DFT results

Calculations on the (11-20) surface of CdSiAs2 [R3m] (6.1 Å film) with PBE+D3(BJ) yield a surface energy per unit area of 0.5 J m-2.
Calculations on KF [Fm-3m] with DFT (r2SCAN) (remark: doubtful: it includes the strain energy of another functional's geometry) yield a formation energy of -2.9 eV atom⁻¹. Experimentally, it has a formation enthalpy of -567 kJ/mol (298.15 K, National Bureau of Standards evaluated thermochemical data).
Calculations on the (001) surface of rock salt RbF [Fm-3m, cubic] (11.5 Å film) with DFT-PBE yield a calculated E_g (direct) of 4.851 eV. Experiment gives bulk RbF (cubic NaCl, Fm-3m) a band gap of 10.0 eV.
Calculations on the (001) surface of W3GeSi5 [C2] (13.3 Å film) with DFT (LDA) yield an electron work function of 4.6 eV.